Computed values

monoclinic ZrO2 (space group No. 14), biaxial ε∥ = +2.25%, (001) plane by AM05 -> calculated lowest direct band-gap energy E_dir 3.555 eV [experiment: unstrained ZrO2 (monoclinic, P21/c): smallest direct gap = 5.3 eV (electron energy loss spectroscopy)]
Ga2SeS (space group No. 186), (0001)-plane biaxial strain: +1.5%, cell clamped out of plane by PBE+D3(BJ) -> average nearest-neighbor distance 2.423 angstrom, shortest Se nearest-neighbour distance 2.465 angstrom, maximum distance from Se to its first-shell neighbors 2.465 angstrom
LiLaSnP2 (space group No. 47) by SCAN -> density of states N(E) averaged over approximately EF ± 0.2 eV 0.273 states/eV per atom
CuAu-type NaBi, under an applied pressure of 0.5 GPa by DFT (PBE) (remark: without LO-TO splitting) -> maximum zone-center phonon frequency (no LO-TO splitting) 173 cm⁻¹
Ca2ZnMoO6 (space group No. 87) by DFT (PBEsol) -> crystal density 4.846 g/cm3, average nearest-neighbor distance 2.019 angstrom, lattice constant a 5.427 angstrom, unit-cell parameter c 7.852 angstrom, average Ca-site bond length (12 nearest neighbors) 2.754 angstrom
Sn4S7Se (space group No. 160) by PET-MAD-S 1.6 (machine-learned potential) -> Hill shear modulus 27.74 GPa, Young's modulus (Voigt–Reuss–Hill average) 69.22 GPa, elastic modulus C11 86.45 GPa, elastic modulus C12 26.60 GPa, elastic modulus C13 22.20 GPa, elastic modulus C33 96.67 GPa
ScTaN2F2 (space group P-4m2) by rev-vdW-DF2 -> electron effective mass 1.04 m₀
TiSnSe4, two-dimensional crystal, biaxial in-plane strain ε = +2.4% by DFT (LDA) -> strain energy 10.99 meV atom⁻¹, mean in-plane 2D stress (positive = tensile) 1.808 N/m
LiNbO3-type LiTaO3, biaxial ε∥ = -1.2%, (0001) plane by PBEsol0 -> calculated band-gap energy 6.10 eV [experiment: unstrained LiTaO3 (R3c): band gap = 4.7 eV]
3R-MoSe2 (space group No. 160), biaxial ε∥ = -2%, (0001) plane by PBE+D3(BJ) -> lowest zone-center optical phonon frequency (negative if imaginary) 169.9 cm⁻¹
Se3As2S11 (space group No. 2) by PBE+D3(BJ) -> maximum distance from As to its first-shell neighbors 2.258 angstrom
Al2Sc3N5 (space group No. 12) by DFT (r2SCAN) -> calculated band-gap energy 1.05 eV